Simulation summary

A sheet of AgBr was studied in r2SCAN, where its EA equals 4.5 eV.
wurtzite ZnSe was studied in PBEsol, where its electron band mass equals 0.10 m0. Measurements on ZnSe (phase not stated) find an electron mass of 0.16 m_e (4.2 K, photoluminescence).
Within SevenNet-l3i5 (machine-learned potential), TiSiO4 [P6_3mc] is found to have an elastic modulus C44 of 21.19 GPa.
Within vdW-DF2, Na2PbO2 [C2/c] (fixed Ag2PbO2 cell) is found to have an electron band mass of 0.65 m0.
perovskite KZnF3 (-2.25% [001] uniaxial strain, lateral dimensions fixed) was studied in GW (G₀W₀@PBE), where its calculated bandgap energy equals 7.3 eV.
Within PBEsol, a free-standing 2D crystal of Cr4S3OBr4 (biaxial in-plane strain ε = +2%) (remark: doubtful) is found to have an ionization potential of 5.7 eV.
Within r2SCAN, Hf2Zr2S7Se [Cm] is found to have a mass per unit volume of 4.910 g/cm3, a mean nearest-neighbor separation of 2.557 Å, a lattice parameter a of 12.75 Å, a b of 7.369 Å, a unit-cell edge length c of 7.405 Å and a lattice angle β of the conventional cell of 125.0 degrees.
AlB2As3 [P-6m2] was studied in PBE+D3(BJ), where its lattice parameter a equals 3.386 Å, its unit-cell edge length c equals 21.21 Å, its mass per unit volume equals 4.310 g/cm3, its mean nearest-neighbor separation equals 2.095 Å, its minimum first-shell coordination distance d_min of B equals 1.955 Å and its largest B–ligand distance in the first coordination shell equals 2.129 Å.
RbLiSO [P3m1] was studied in SevenNet-0 (machine-learned potential) (remark: without LO-TO splitting), where its top zone-centre optical mode equals 833 cm^-1.
Within PBE, TiHfCN [R3m] (+3.6% [1-100] uniaxial strain, lateral dimensions fixed) is found to have a DOS near E_F (about ±0.2 eV) of 0.324 states/eV per atom, a Fermi velocity averaged over the Fermi surface of 6.096 10⁵ m/s, an E_strained − E_unstrained of 20.61 meV/atom and a σ (uniaxial, tension positive) of 15.82 GPa.
Within GW (G₀W₀@PBE), WZ InP (at 1.5 GPa) is found to have a calculated bandgap energy of 1.2 eV. In experiments on InP (P63mc), the band gap is 1.42 eV (nanostructure, 300 K, photoluminescence).
Within PBEsol, Co4B3 [C2/c] is found to have a DOS near E_F (about ±0.4 eV) of 0.957 states/eV per atom.